Measurements on Ga3SmK3B12S12I (P6322) find an optical gap of 2.35 eV (diffuse reflectance). rev-vdW-DF2 gives hexagonal Ga3SmK3B12S12I in P6322, #182 (remark: 4f levels left out) a calculated band gap of 2.47 eV.
G0W0 from HSE06 gives tetragonal Nd10OSe14 in I41/acd, #142 (using the r2SCAN-rVV10 relaxed structure) (remark: 4f levels left out) a calculated band gap of 2.78 eV.
LDA predicts that cubic perovskite potassium magnesium fluoride has a calculated band gap of 7.44 eV.
Measurements on CdDyCsSe3 (Cmcm) find a band gap of 2.57 eV (single crystal, (010) face). G0W0 from r2SCAN predicts that orthorhombic CdDyCsSe3 in Cmcm, #63 (using the r2SCAN-rVV10 relaxed structure) (remark: 4f levels left out) has a calculated band gap of 3.71 eV.
As measured, PbTl4Te3 (I4/mcm) has a band gap of 0.19 eV (tetragonal, single crystal, ellipsometry / UV-vis diffuse reflectance). HSE06 with spin-orbit coupling gives tetragonal PbTl4Te3 in I4/mcm, #140 (using the r2SCAN-rVV10 relaxed structure) a calculated band gap of 0.09 eV.
In the lab, Tl3VS4 (I-43m) shows a band gap of 1.8 eV. G0W0 from r2SCAN, plus r2SCAN's shift by spin-orbit coupling gives cubic thallium vanadium sulfide (Tl3VS4) in I-43m, #217 (using the r2SCAN-rVV10 relaxed structure) a calculated band gap of 2.86 eV.
When CoCl2 (R-3m) is measured, the optical gap is 3.35 eV (single crystal, charge-transfer absorption edge). r2SCAN0 predicts that CdCl2-type CoCl2 in R-3m (on the r2SCAN+U+rVV10 structure) has a calculated band gap of 5.78 eV.
HSEsol gives monoclinic tantalum pentachloride (TaCl5) in C2/m, #12 a calculated band gap of 4.07 eV.
Experiment gives Si3N4 (Fd-3m) a band gap of 4.8 eV (cubic spinel, powder, soft X-ray absorption and emission spectroscopy). DD-r2SCANH gives gamma-silicon nitride in Fd-3m, #227 (structure from r2SCAN relaxation) a calculated band gap of 5.55 eV.
BLYP predicts that ferberite (iron tungstate) in P2/c, #13 has a calculated band gap of 0.07 eV.
Experimentally, CdS (P63mc) has a band gap of 2.45 eV (wurtzite, direct). DD-RSH-CAM with spin-orbit coupling gives wurtzite cadmium sulphide (using the r2SCAN-rVV10 relaxed structure) a calculated band gap of 2.80 eV.
In experiments on AgAlSe2 (I-42d), the band gap is 2.55 eV (chalcopyrite). HSE06 with spin-orbit coupling gives chalcopyrite silver aluminium selenide (structure from r2SCAN relaxation) a calculated band gap of 2.25 eV.
In the lab, AgNbO3 (Pbcm) shows an optical gap of 2.8 eV (roughly, at an unstated temperature, by optical absorption, on a polycrystal). HSE06 gives orthorhombic perovskite silver niobate in Pbcm, #57 a calculated band gap of 3.33 eV.
revPBE predicts that orthorhombic Al2SiO6H2 in Pnma, #62 has a calculated band gap of 5.12 eV.
HSE06, corrected for spin-orbit coupling gives orthorhombic W2BiSmO9 in Pnma, #62 (remark: 4f levels left out) a calculated band gap of 4.19 eV.
Experimentally, TiS3 (P21/m) has a band gap of 1.07 eV (optical absorption). G0W0 from r2SCAN predicts that monoclinic titanium trisulfide (TiS3) in P21/m, #11 (using the r2SCAN-rVV10 relaxed structure) has a calculated band gap of 1.12 eV.
r2SCANh predicts that rhombohedral Ce15B8N25 in R-3c, #167 has a calculated band gap of 0.26 eV.
Experimentally, NaNbO3 (Pbcm) has a band gap of 3.3 eV (perovskite). revTPSS predicts that P-phase sodium niobate in Pbcm, #57 has a calculated band gap of 2.44 eV.
Experimentally, Ba2CoWO6 (Fm-3m) has an optical gap of 2.6 eV (single crystal, surface photovoltage at room temperature). BLYP gives Ba2CoWO6 in Fm-3m a calculated band gap of 0.22 eV.
Experiment gives Ag2MoO4 (Fd-3m) an optical gap of 3.38 eV (the highest of five samples, the lowest being 3.30 eV, at an unstated temperature, by diffuse reflectance, on a powder). HLE17 predicts that Ag2MoO4 in Fd-3m (on the r2SCAN structure) has a calculated band gap of 2.88 eV.
In the lab, PtSb2 (Pa-3) shows a band gap of 0.1 eV (pyrite, indirect, optical absorption). MS2 predicts that geversite (platinum diantimonide) has a calculated band gap of 0.00 eV.
revPBE predicts that orthorhombic CsPbBr3 in Pnma has a calculated band gap of 2.27 eV.
Experimentally, GeS2 (phase not stated) has a band gap of 3.4 eV. LC-ωPBE predicts that beta-germanium disulfide (using the r2SCAN-rVV10 relaxed structure) has a calculated band gap of 8.60 eV.
In experiments on FeTe2 (Pnnm), the band gap is 0.35 eV (electrical transport). r2SCAN0 predicts that frohbergite (iron ditelluride) has a calculated band gap of 0.00 eV.